Calculated properties

| Formula | Symmetry | Case | Method | Remark | Result | experiment |
|---|---|---|---|---|---|---|
| Ti2PdCu intermetallic | #123 | on the lattice of Sc2PdCu | HSE06 | - | density of states within about 0.2 eV of the Fermi level 0.497 states/eV per atom; spin polarisation near the Fermi level -19.51 %; largest spin moment on one atom 1.207 μB | - |
| gallium aluminum nitride Ga2Al3N5 | #139 | at 8 GPa | HSE06 | - | calculated band gap 3.63 eV | Ga2Al3N5 (alloy, P63mc): band gap 5.0 eV (film, 10 K, band-edge photoluminescence peak) |
| B20 RuGe | #198 | -1% uniaxial strain along [001] | SOGGA | doubtful: the gap is so narrow that the bands may be crossed or inverted | calculated smallest direct gap 0.245 eV | unstrained RuGe (B20 cubic, P213): band gap 0.15 eV (ceramic, electrical resistivity) |
| Zr5In intermetallic | #65 | - | LDA | doubtful: the average over energy may be far from the value at the Fermi level itself, and can even change the other way | density of states within about 0.2 eV of the Fermi level 1.202 states/eV per atom | - |
| HfAgZn intermetallic | #129 | - | r2SCAN | - | phonon-limited resistivity at 300 K 26.1 μΩ cm | - |
| potassium sodium zinc oxide KNaZnO2 | #15 | - | SevenNet-0 (machine-learned potential) | - | volume 15.8 Å³/atom | KNaZnO2 (P21/c): volume 15.13 Å³/atom (diffraction) |
| Hf4GaAlN2 | P-6m2 | - | PET-MAD-S 1.6 (machine-learned potential) | without LO-TO splitting | highest zone-center phonon frequency 535 cm-1 | - |
| BN | #216 | +3% shear strain between [110] and [001] | CHGNet 0.3.0+D3(BJ) (machine-learned potential) | - | energy relative to the unstrained cell 4.179 meV/atom; shear stress 8.000 GPa | - |